Calculated properties

crystal  space group  case  method  remark  result  measured
Ge2As2S2Te3  R3m, rhombohedral  -  HISS+SOC  -  calculated minimum direct band gap 0.185 eV  -
argentous fluoride  I4/mmm, tetragonal  using the HgF cell parameters  r²SCAN  -  calculated minimum direct band gap 1.175 eV  unstrained AgF (Fm-3m): smallest direct gap 4.63 eV (single crystal, direct transition at zone centre)
yttrium orthoscandate  R3c, rhombohedral  -  HSE06  -  calculated minimum direct band gap 6.272 eV  -
CaMgSeS  Amm2  -3.6% uniaxial strain along [010], other dimensions held  r²SCAN  -  calculated minimum direct band gap 3.146 eV  -
AlGaInP3  P63mc, hexagonal  -  HSE06  -  calculated minimum direct band gap 1.909 eV  -
Sn3S2Se4  P3m1, trigonal  [0001] axis strained by +1%, remaining dimensions unchanged  HSE06+D3(BJ)  -  calculated minimum direct band gap 1.717 eV; strain energy Es 0.286 meV/atom; stress along the uniaxial loading direction (positive for tension) 0.360 GPa  -
BaTe3  Cmcm  -  r²SCAN  doubtful: the gap is so narrow that the bands may be crossed or inverted  calculated minimum direct band gap 0.097 eV  -
CdMg5O6  Amm2, orthorhombic  using the Mg5ZnO6 cell parameters  r²SCAN  -  calculated minimum direct band gap 3.231 eV  -
PbCl4  I-42m  -  DD-r²SCANH  -  calculated minimum direct band gap 5.248 eV  -
CdCa4SrS6  C2/m, monoclinic  using the SrCa4CdSe6 cell parameters  TASK  -  calculated minimum direct band gap 3.669 eV  -
Be2GeTiP4  I-4, tetragonal  -  LAK  -  calculated minimum direct band gap 1.450 eV  -
Sc2MgGeO6  P-3m1, trigonal  -1.6% isotropic strain within the (0001) plane  M05-2X  -  calculated minimum direct band gap 4.441 eV  -
AgCa2O6I  R3, rhombohedral  [1-100] axis strained uniaxially by +1.5%  GW (G0W0 from HSE06)  -  calculated minimum direct band gap 4.065 eV  -
BSH  P21/m, monoclinic  -  r²SCAN+D3(BJ)  -  calculated minimum direct band gap 3.334 eV  -
Ga3InN4  P-43m, cubic  [110] axis strained uniaxially by +1%  HSE06  -  calculated minimum direct band gap 2.092 eV  In0.25Ga0.75N (alloy, wurtzite, P63mc): band gap 2.71 eV (film, spectroscopic ellipsometry)
In2CO  I-42d  -  HSE06  -  calculated minimum direct band gap 0.800 eV  -